Boltzmann equation in r²SCAN gives Mg2AlF7 (space group P-1) (temperature: 300, grain: 20) an average lattice thermal conductivity at room temperature from the Boltzmann transport equation with r2SCAN of 6.73 W/mK, a minimum principal component of κ_ph(300 K) from the BTE at the r²SCAN level of 5.16 W/mK, an anisotropy factor κ_lat(max)/κ_lat(min) at room temperature from the BTE with the r2SCAN meta-GGA of 1.54, a mean relative spectral width of the phonon modes at room temperature from Boltzmann transport theory at the r²SCAN level of 1.81 %, a relative coherence contribution to the lattice thermal conductivity at room temperature (BTE, r2SCAN) of 9.96 % and a direction-averaged κ_L (r2SCAN, 300 K, 20 nm grains) of 3.4 W/mK.
Boltzmann equation in r²SCAN gives La2Sn2O7 (space group Fd-3m, no. 227) (temperature: 300) an average lattice thermal conductivity at room temperature from the Boltzmann transport equation with r2SCAN of 7.06 W/mK, a lattice thermal conductivity along the least conductive direction at room temperature (r2SCAN) of 7.10 W/mK, an anisotropy factor κ_lat(max)/κ_lat(min) at room temperature from the BTE with the r2SCAN meta-GGA of 1.00, a mean relative spectral width of the phonon modes at room temperature from Boltzmann transport theory at the r²SCAN level of 2.20 % and a relative coherence contribution to the lattice thermal conductivity at room temperature (BTE, r2SCAN) of 6.00 %.
Boltzmann equation in r²SCAN predicts that LiBeTaO4 (space group Pnma, no. 62) (temperature: 300) has an average lattice thermal conductivity at room temperature from the Boltzmann transport equation with r2SCAN of 6.49 W/mK, a lattice thermal conductivity along the least conductive direction at room temperature (r2SCAN) of 4.00 W/mK, an anisotropy factor κ_lat(max)/κ_lat(min) at room temperature from the BTE with the r2SCAN meta-GGA of 2.18, a mean relative spectral width of the phonon modes at room temperature from Boltzmann transport theory at the r²SCAN level of 2.54 % and a relative coherence contribution to the lattice thermal conductivity at room temperature (BTE, r2SCAN) of 7.99 %.
In the lab, TlInTe2 (I4/mcm) shows a thermal conductivity of 0.5 W/(m K) (295 K). Boltzmann equation in r²SCAN+rVV10 gives tetragonal TlInTe2 (space group I4/mcm, no. 140) (temperature: 300) an average lattice thermal conductivity at room temperature from the Boltzmann transport equation with r2SCAN of 0.54 W/mK, a minimum principal component of κ_ph(300 K) from the BTE at the r²SCAN level of 0.31 W/mK, an anisotropy factor κ_lat(max)/κ_lat(min) at room temperature from the BTE with the r2SCAN meta-GGA of 3.25, a mean relative spectral width of the phonon modes at room temperature from Boltzmann transport theory at the r²SCAN level of 6.00 % and a relative coherence contribution to the lattice thermal conductivity at room temperature (BTE, r2SCAN) of 11.41 %.
Boltzmann equation in r²SCAN gives ordered Ga0.5Al0.5F3 (space group R-3, no. 148) (temperature: 300, grain: 20) an average lattice thermal conductivity at room temperature from the Boltzmann transport equation with r2SCAN of 12.39 W/mK, a minimum principal component of κ_ph(300 K) from the BTE at the r²SCAN level of 10.96 W/mK, an anisotropy factor κ_lat(max)/κ_lat(min) at room temperature from the BTE with the r2SCAN meta-GGA of 1.39, a mean relative spectral width of the phonon modes at room temperature from Boltzmann transport theory at the r²SCAN level of 1.46 %, a relative coherence contribution to the lattice thermal conductivity at room temperature (BTE, r2SCAN) of 2.96 % and a direction-averaged κ_L (r2SCAN, 300 K, 20 nm grains) of 6 W/mK.
Boltzmann equation in r²SCAN gives Lu2Sn2O7 (space group Fd-3m) (temperature: 300, grain: 20) an average lattice thermal conductivity at room temperature from the Boltzmann transport equation with r2SCAN of 2.30 W/mK, a minimum principal component of κ_ph(300 K) from the BTE at the r²SCAN level of 2.30 W/mK, an anisotropy factor κ_lat(max)/κ_lat(min) at room temperature from the BTE with the r2SCAN meta-GGA of 1.00, a mean relative spectral width of the phonon modes at room temperature from Boltzmann transport theory at the r²SCAN level of 5.60 %, a relative coherence contribution to the lattice thermal conductivity at room temperature (BTE, r2SCAN) of 25.50 % and a direction-averaged κ_L (r2SCAN, 300 K, 20 nm grains) of 1.4 W/mK.
Boltzmann equation in r²SCAN gives LiAgCdSnSe4 (space group I-4) (temperature: 300) an average lattice thermal conductivity at room temperature from the Boltzmann transport equation with r2SCAN of 1.50 W/mK, a minimum principal component of κ_ph(300 K) from the BTE at the r²SCAN level of 1.47 W/mK, an anisotropy factor κ_lat(max)/κ_lat(min) at room temperature from the BTE with the r2SCAN meta-GGA of 1.04, a r2SCAN average phonon linewidth-to-frequency ratio at room temperature of 3.0 % and a relative coherence contribution to the lattice thermal conductivity at room temperature (BTE, r2SCAN) of 5.03 %.
Boltzmann equation in r²SCAN+rVV10 gives ScOBr (space group Pmmn, no. 59) (temperature: 300) an average lattice thermal conductivity at room temperature from the Boltzmann transport equation with r2SCAN of 5.71 W/mK, a minimum principal component of κ_ph(300 K) from the BTE at the r²SCAN level of 0.59 W/mK, a maximum-to-minimum directional phonon thermal conductivity ratio at room temperature from vdW-corrected r²SCAN of 14.9, a mode-averaged phonon linewidth normalized by frequency at room temperature in r2SCAN with van der Waals corrections of 2.7 % and a relative coherence contribution to the lattice thermal conductivity at room temperature (BTE, r2SCAN) of 3.00 %.
Boltzmann equation in r²SCAN+rVV10 predicts that LiBSe2 (space group P-4m2, no. 115) (temperature: 300, grain: 20) has an average lattice thermal conductivity at room temperature from the Boltzmann transport equation with r2SCAN of 31.78 W/mK, a minimum principal component of κ_ph(300 K) from the BTE at the r²SCAN level of 15.35 W/mK, an anisotropy factor κ_lat(max)/κ_lat(min) at room temperature from the BTE with the r2SCAN meta-GGA of 2.61, a mean relative spectral width of the phonon modes at room temperature from Boltzmann transport theory at the r²SCAN level of 0.80 %, a relative coherence contribution to the lattice thermal conductivity at room temperature (BTE, r2SCAN) of 0.00 % and a r²SCAN+rVV10 κ_l,avg at room temperature and grain size d = 20 nm of 8.2 W/mK.
Boltzmann equation in r²SCAN predicts that calcite-type GaBO3 (temperature: 300) has an average lattice thermal conductivity at room temperature from the Boltzmann transport equation with r2SCAN of 17.14 W/mK, a lattice thermal conductivity along the least conductive direction at room temperature (r2SCAN) of 16.9 W/mK, an anisotropy factor κ_lat(max)/κ_lat(min) at room temperature from the BTE with the r2SCAN meta-GGA of 1.03, a mean relative spectral width of the phonon modes at room temperature from Boltzmann transport theory at the r²SCAN level of 1.09 % and a relative coherence contribution to the lattice thermal conductivity at room temperature (BTE, r2SCAN) of 2.10 %.
Boltzmann equation in r²SCAN predicts that chernovite (YAsO4) (temperature: 300) has an average lattice thermal conductivity at room temperature from the Boltzmann transport equation with r2SCAN of 13.41 W/mK, a minimum principal component of κ_ph(300 K) from the BTE at the r²SCAN level of 11.12 W/mK, an anisotropy factor κ_lat(max)/κ_lat(min) at room temperature from the BTE with the r2SCAN meta-GGA of 1.62, a mean relative spectral width of the phonon modes at room temperature from Boltzmann transport theory at the r²SCAN level of 1.21 % and a relative coherence contribution to the lattice thermal conductivity at room temperature (BTE, r2SCAN) of 3.25 %.
Boltzmann equation in r²SCAN gives LaAlTeO6 (space group P312, no. 149) (temperature: 300) an average lattice thermal conductivity at room temperature from the Boltzmann transport equation with r2SCAN of 8.22 W/mK, a minimum principal component of κ_ph(300 K) from the BTE at the r²SCAN level of 7.14 W/mK, an anisotropy factor κ_lat(max)/κ_lat(min) at room temperature from the BTE with the r2SCAN meta-GGA of 1.23, a mean relative spectral width of the phonon modes at room temperature from Boltzmann transport theory at the r²SCAN level of 1.16 % and a relative coherence contribution to the lattice thermal conductivity at room temperature (BTE, r2SCAN) of 2.43 %.